DFT results

La1 Mg3 S6 Sb5 Se6 (space group Cm) / r2SCAN / net moment: 0.00 μB per atom
Cu1 O1 Pb1 Se1 (space group P4/nmm) / r2SCAN / density: 7.66 g/cm³ / energy above competing phases: 26 meV/atom / cohesive energy: 3.72 eV/atom / states at Fermi level: 0.47 per eV per atom
K1 Mo3 S3 (space group P6<sub>3</sub>/m) / r2SCAN, from the optical spectrum / plasma energy of the free electrons: 1.83 eV
Al1 Li1 O2 (space group Pnma), compare: structure / RPBE / volume in RPBE: 8.22 Å³ per atom / formation energy in RPBE: -2.475 eV per atom [measured: Al1 Li1 O2 (P41212): volume = 10.43 Å³/atom (345 K, diffraction); Al1 Li1 O2 (phase not stated): formation enthalpy = -1189.6 kJ/mol (298 K)]
Al4 As5 Ga1 (space group Cmc2<sub>1</sub>) / r2SCAN+rVV10 / bulk modulus: 77 GPa
As2 Hg4 I4 Zn1 (space group I-4) / r2SCAN+rVV10 / energy of formation: -0.32 eV per atom
C1 Cr3 V3 (space group Fd-3m) / r2SCAN, Reuss's bound at 300 K / Reuss bulk modulus at 300 K by r2SCAN: 249.4 GPa
Ga2 O4 Sr1 (space group Pnma) / r2SCAN / density: 6.28 g/cm³ / energy above competing phases: 101 meV/atom / cohesive energy: 5.05 eV/atom
Ba3 In1 O12 Ta4 (space group Im-3m) / r2SCAN / shear modulus: 106 GPa / Young's modulus: 270 GPa
RbBa2GaTe4 (space group Pnma) / r2SCAN+rVV10 / energy of formation: -1.42 eV per atom
Ca1 O6 Pt1 Te1 (space group P312), temperature: 300 / Boltzmann equation in PET-MAD, on a structure that the potential relaxed and DFT didn't / mean lattice thermal conductivity at 300 K by the Boltzmann equation in a learned potential: 12.55 W/(m K) / lattice thermal conductivity in its best direction at 300 K by the Boltzmann equation in a learned potential: 16.55 W/(m K) / lattice thermal conductivity in its worst direction at 300 K by the Boltzmann equation in a learned potential: 4.56 W/(m K) / ratio of the best direction's lattice thermal conductivity to the worst's at 300 K by the Boltzmann equation in a learned potential: 3.63 / mean lattice thermal conductivity with one isotope of each element at 300 K by the Boltzmann equation in a learned potential: 12.76 W/(m K) / mean width of the phonons, as a share of their frequency, at 300 K by the Boltzmann equation in a learned potential: 0.76 %
Al2 B6 Fe2 Si1 (101) (space group Cmmm) / PBEsol / surface energy: 1.51 J/m²
Cu2 O2 Pb1 (space group C2/c), temperature: 300 / Boltzmann equation in PET-MAD, on a structure that the potential relaxed and DFT didn't / share of the lattice thermal conductivity that is tunnelling between modes at 300 K by the Boltzmann equation in a learned potential: 5.01 % / share of the heat-carrying phonons' scattering that is by four-phonon collisions at 300 K by the Boltzmann equation in a learned potential: 17.1 % / free path beyond which half of the heat is carried at 300 K by the Boltzmann equation in a learned potential: 19.9 nm / lattice thermal conductivity along a at 300 K by the Boltzmann equation in a learned potential: 3.61 W/(m K) / lattice thermal conductivity along b at 300 K by the Boltzmann equation in a learned potential: 2.87 W/(m K) / lattice thermal conductivity along c at 300 K by the Boltzmann equation in a learned potential: 3.39 W/(m K)
As1 Cd1 Sb1 Zn1 (space group Pca2<sub>1</sub>) / r2SCAN / bulk modulus: 55 GPa
RuOsSi4 (space group Cmce), (110) surface / r2SCAN / work function: 4.94 eV
N1 S1 Sc2 (space group P6<sub>3</sub>/mmc), spin-orbit: if heavy / r2SCAN / phonon-limited resistivity at 300 K along the best direction in r2SCAN, with any correction for spin-orbit coupling: 18.98 μΩ cm / ratio of the highest to the lowest resistivity by direction in r2SCAN, with any correction for spin-orbit coupling: 8.44 / phonon-limited resistivity at 77 K by Ziman's formula in r2SCAN, with any correction for spin-orbit coupling: 1.35 μΩ cm / rise of the phonon-limited resistivity with temperature at 300 K: 0.450 % per K / Drude lifetime of the electrons at 300 K in r2SCAN, with any correction for spin-orbit coupling: 12.3 fs / plasma energy in r2SCAN, with any correction for spin-orbit coupling: 3.85 eV
double perovskite La<sub>2</sub>MgHfO<sub>6</sub>, temperature: 300 / Boltzmann equation in the hybrid HSE06 / mean lattice thermal conductivity at 300 K by the Boltzmann equation in HSE06: 3.76 W/(m K) / lattice thermal conductivity in its worst direction at 300 K by the Boltzmann equation in HSE06: 3.27 W/(m K) / ratio of the best direction's lattice thermal conductivity to the worst's at 300 K by the Boltzmann equation in HSE06: 1.27 / mean width of the phonons, as a share of their frequency, in HSE06 at 300 K: 2.8 % / share of the lattice thermal conductivity that is tunnelling between modes at 300 K by the Boltzmann equation in HSE06: 11.21 %
Mo1 Se16 W7 (0001) (space group P-6m2) / r2SCAN+rVV10 / surface energy: 0.19 J/m²
Al1 Mg2 Na1 S4 (space group Pmn2<sub>1</sub>) / r2SCAN+rVV10 / density: 2.07 g/cm³ / energy above competing phases: 37 meV/atom / cohesive energy: 4.12 eV/atom
Al2 Ge1 N4 Zn1 (space group I-42m) / HSE06 / lattice thermal conductivity along a at 300 K by the Boltzmann equation in HSE06: 83.46 W/(m K) / lattice thermal conductivity along b at 300 K by the Boltzmann equation in HSE06: 83.46 W/(m K) / lattice thermal conductivity along c at 300 K by the Boltzmann equation in HSE06: 75.38 W/(m K) / free path beyond which half of the heat is carried at 300 K by the Boltzmann equation in HSE06: 331.8 nm / mean lattice thermal conductivity with one isotope of each element at 300 K by the Boltzmann equation in HSE06: 88.83 W/(m K) / share of the heat-carrying phonons' scattering that is by four-phonon collisions at 300 K by the Boltzmann equation in HSE06: 2.5 %
Ca4 Sn1 Te5 (space group C2/m) / HSE06 / calculated least direct gap: 2.59 eV / calculated band gap with spin-orbit coupling: 2.16 eV
Ag1 Te2 Y1 (space group P-42<sub>1</sub>m) / r2SCAN+rVV10 / volume: 29.4 Å³ per atom
Bi2 Se4 Sr1 (space group R-3m) / r2SCAN+rVV10 / energy of formation: -0.96 eV per atom
Zr6TiN6H2 (space group R3m) / anisotropic Eliashberg theory in r2SCAN / superconducting temperature by anisotropic Eliashberg theory in r2SCAN: 0.0 K
As1 Bi1 Cd1 Sr2 (space group Cmc2<sub>1</sub>) / r2SCAN+rVV10 / energy of formation: -1.01 eV per atom
Ru3 Si1 Te1 Zr2 (space group R3m) / revTPSS / calculated band gap: 0.62 eV
NaCu3Sn2O6 (space group C2/m), temperature: 300 / Boltzmann equation in PET-MAD, on a structure that the potential relaxed and DFT didn't / mean lattice thermal conductivity at 300 K by the Boltzmann equation in a learned potential: 12.81 W/(m K) / lattice thermal conductivity in its best direction at 300 K by the Boltzmann equation in a learned potential: 22.12 W/(m K) / lattice thermal conductivity in its worst direction at 300 K by the Boltzmann equation in a learned potential: 6.97 W/(m K) / ratio of the best direction's lattice thermal conductivity to the worst's at 300 K by the Boltzmann equation in a learned potential: 3.17 / mean lattice thermal conductivity with one isotope of each element at 300 K by the Boltzmann equation in a learned potential: 13.06 W/(m K) / mean width of the phonons, as a share of their frequency, at 300 K by the Boltzmann equation in a learned potential: 1.54 %
C6 Cs4 N6 Ru1 (space group C2/m) / r2SCAN+rVV10 / energy of formation: -0.42 eV per atom
Nb2 O7 Sr2 (space group Ima2) / r2SCAN / energy of formation: -3.17 eV per atom
RhO2 (space group P42/mnm) / r2SCAN / volume: 10.4 Å³ per atom
Cd3Te2S (space group P3m1) / Boltzmann equation in r2SCAN+rVV10 / share of the lattice thermal conductivity that is tunnelling between modes at 300 K by the Boltzmann equation in r2SCAN: 2.95 % / ratio of the best direction's lattice thermal conductivity to the worst's at 300 K by the Boltzmann equation in r2SCAN: 1.13 / lattice thermal conductivity in its worst direction at 300 K by the Boltzmann equation in r2SCAN: 2.89 W/(m K) / mean width of the phonons, as a share of their frequency, at 300 K by the Boltzmann equation in r2SCAN: 2.97 % / mean lattice thermal conductivity at 300 K by the Boltzmann equation in r2SCAN: 3.13 W/(m K)
MoTeSe (space group Pm) / r2SCAN+rVV10 / density: 7.10 g/cm³ / energy above competing phases: 18 meV/atom / cohesive energy: 4.25 eV/atom